Computed values

With r2SCAN, we obtain for In2CS [I-42d] a density of 5.473 g/cm³, a mean distance to the nearest neighbour of 2.289 Å, a lattice constant a of 5.563 Å, a lattice constant c of 10.73 Å and a mean distance from the In site to its 2 nearest neighbours of 2.177 Å.
With HSEsol, we obtain for AlGaNAs [Pmm2] (Pmm2 configuration, 22% heteroatomic pairs) a calculated band gap of 0.00 eV.
With v2-sregTM, we obtain for K3MoS4 [I-43m] a net moment of 0.12 μB/atom.
With PBEsol, we obtain for Ga3Al5P7As [R3m] ((0001)-plane biaxial strain: -1.5%) a mean electron mass of 0.34 m_e.
Calculations on delafossite PtCoO2 (shear strain of +3.38% between the [1-100] and [0001] directions) with HISS yield a calculated band gap of 0.00 eV. In the lab, unstrained PtCoO2 (delafossite 3R, R-3m) shows a band gap of 0 eV (metallic, no gap).
With HSE06, we obtain for D03 triiron aluminide (-1.2% strain applied along the [111] axis) (remark: doubtful: the cells may be in different spin or electronic states, so their differences needn't come from the stated change) a net moment of 2.11 μB/atom. Experimentally, unstrained Fe3Al (Fm-3m) has a saturation moment per atom of 1.3 μB.
With MACE-MPA-0 (machine-learned potential), we obtain for Ag2CeN2 [P-3m1] ((0001)-plane biaxial strain: +2.4%) an energy relative to the unstrained cell of 9.199 meV/atom and a mean in-plane stress, positive in tension of 3.734 GPa.
Calculations on Be2HgZnS4 [Cm] with PBEsol yield an energy of formation of -0.70 eV/atom.
Calculations on Li2RaGeSe4 [I-42m] (-0.8% strain applied along the [100] axis) with SOGGA yield a calculated smallest direct gap of 1.279 eV.
Calculations on ScNbN2 [P3m1] with PBEsol yield an energy of formation of -1.65 eV/atom.
Calculations on Zr6GaP2 [P-62m] ((0001)-plane biaxial strain: -1.5%) with r²SCAN+D3(BJ)-ATM+SOC yield a density of states within about 0.2 eV of the Fermi level of 0.344 states/eV per atom, an energy relative to the unstrained cell of 7.292 meV/atom and a mean in-plane stress, positive in tension of -4.067 GPa.
Calculations on SrAg2GeS3Se [P2] with PBEsol yield an energy relative to the P1 order of 1.873 meV/atom.
With MACE-MPA-0 (machine-learned potential), we obtain for NiAuSn [I4/mmm] (remark: without LO-TO splitting) a top optical phonon of 162 cm-1.
With LDA, we obtain for RuF2Cl2 [Cmmm] (lattice fixed to that of RuF2Br2) a net moment of 0.39 μB/atom.
Calculations on Pd7Al [Fm-3m] with HSE06 yield a density of states within about 0.2 eV of the Fermi level of 0.901 states/eV per atom.
Calculations on RuNiCu [Imm2] (under an applied pressure of 2.5 GPa) with rev-vdW-DF2 yield a density of states within about 0.2 eV of the Fermi level of 1.526 states/eV per atom and a mean Fermi velocity of 2.037 10⁵ m/s.
Calculations on Hg3Mg3SSe5 [P3m1] with r2SCAN yield a bulk modulus of 51 GPa.
Calculations on Cu2MoSe4 [Ama2] with LDA (remark: doubtful: it includes the strain energy of another functional's geometry) yield an energy relative to the I-42m order of 136.7 meV/atom.
Calculations on MgGeBi2 [P4/mmm] with r2SCAN (remark: doubtful) yield a density of states within about 0.2 eV of the Fermi level of 0.468 states/eV per atom and a mean Fermi velocity of 9.650 10⁵ m/s.
With PBEsol, we obtain for Sn5S2Te3 [R-3m] a volume of 27.9 Å³/atom.
Calculations on HfZrTi2Pd4Cu4Ga4 [I-42m] (under an applied pressure of 7.5 GPa) with r2SCAN yield a change in volume of -4.200 %.
Calculations on BaPbAl4S8 [P422] ((100)-plane biaxial strain: +3%) with PBEsol yield a volume of 24.6 Å³/atom.
With PET-OMat-S (machine-learned potential), we obtain for Mn3PtPdNi7 [Fmmm] a lowest optical phonon at the zone centre (negative if imaginary) of 88.18 cm⁻¹.
With PBEsol, we obtain for Rb2NbBr2I4 [C2/m] (+1% strain applied along the [100] axis) a volume of 36.9 Å³/atom.